- Ga4Sb3As [P-43m]: PET-OMAD-S (machine-learned potential) atomic volume 27 Å^3/atom
- Sb2O5 [P21/c], ε_biax = -0.8% in the (100) plane: GGA-PBEsol atomic volume 11 Å^3/atom [measured: unstrained Sb2O5 (C2/c): volume = 11.37 Å³/atom (diffraction)]
- ZrBr4 [P2/c], ε_biax = +1.5% in the (001) plane: rev-vdW-DF2 atomic volume 33 Å^3/atom
- Ti5AlI2 [I4/mmm], -3% uniaxial deformation along [001]: PBE+D3(BJ) atomic volume 21 Å^3/atom
- cubic SrHfO3 [Pm-3m]: r²SCAN atomic volume 14 Å^3/atom
- PtHg [P4/mmm]: GGA-PBE atomic volume 18 Å^3/atom [measured: volume = 16.88 Å³/atom (diffraction)]
- ordered SnGe0.5Si1.5N4 [Pm], ε_biax = +1.5% in the (001) plane: PET-OMat-S (machine-learned potential) atomic volume 13 Å^3/atom
- ordered Mg0.5Zn0.5Sn2O5 [Amm2]: r²SCAN atomic volume 13 Å^3/atom
- LaFe2BiO6 [R32]: GGA-PBEsol atomic volume 11 Å^3/atom
- Ag6InSi [P4/mmm], ε_biax = +1.5% in the (001) plane: r²SCAN atomic volume 18 Å^3/atom
- PbAl2ZrO6 [I-42m], under 20 GPa: r²SCAN atomic volume 10 Å^3/atom
- Ga8Se5S3 [P3m1], -1.5% biaxial strain in the (0001) plane: MACE-MPA-0+D3(BJ) (machine-learned potential) atomic volume 23 Å^3/atom
- ordered InP0.2As0.8 [R3m]: GGA-PBEsol atomic volume 28 Å^3/atom
- VCuNi [Imm2]: PET-OMat-S (machine-learned potential) atomic volume 12 Å^3/atom
- ordered Mg0.5Zn0.5O [R-3m], -1% uniaxial deformation along [0001]: r²SCAN atomic volume 9 Å^3/atom
- ordered PbSnSe0.5Te1.5 [P4/mmm]: MACE-MPA-0 (machine-learned potential) atomic volume 33 Å^3/atom
- PbCd4SeTe4 [R3m]: DFT-LDA atomic volume 34 Å^3/atom
- ordered BaHf0.5Zr0.5O3 [P4/mmm]: GGA-PBEsol atomic volume 15 Å^3/atom
- SnGe2Te3 [I4/mmm]: GGA-PBE atomic volume 30 Å^3/atom
- TaNbCN [P3m1], ε_biax = -0.5% in the (0001) plane: PET-OMat-S (machine-learned potential) atomic volume 11 Å^3/atom
- IrCu5 [R-3m]: GGA-PBEsol atomic volume 13 Å^3/atom
- HgBa2CoO4 [P4/mmm]: PET-OMat-S (machine-learned potential) atomic volume 19 Å^3/atom
- ordered In0.25Ga0.5Al0.25P [Pm], ε_biax = +1% in the (010) plane: GGA-PBE atomic volume 23 Å^3/atom
- WC-type NbN: GGA-PBEsol atomic volume 11 Å^3/atom [measured: volume = 10.44 Å³/atom (diffraction)]
- 3R-WS2 [R3m]: PET-OMAD-S+D3(BJ) (machine-learned potential) atomic volume 16 Å^3/atom [measured: volume = 17.74 Å³/atom (diffraction)]
- Li2Nb2O3S3 [R3]: SevenNet-l3i5 (machine-learned potential) atomic volume 15 Å^3/atom
- Pd4GeSi [P-6m2]: PET-OMat-S (machine-learned potential) atomic volume 15 Å^3/atom
- Zr [Ibam]: MEAM (force field) atomic volume 23 Å^3/atom [measured: Zr (Im-3m): volume = 23.72 Å³/atom (diffraction)]
- WNbS4 [P-6m2]: rev-vdW-DF2 atomic volume 19 Å^3/atom
- Li2Cr3TeO8 [R-3m], ε_biax = +2.25% in the (10-10) plane: GGA-PBEsol atomic volume 11 Å^3/atom
- HfV2H4 [I41/a], ε_biax = -1.5% in the (001) plane: GGA-PBE atomic volume 8 Å^3/atom
- Sn2ZnO3 [P4/nmm], at 0.5 GPa: PBE+D3(BJ) atomic volume 17 Å^3/atom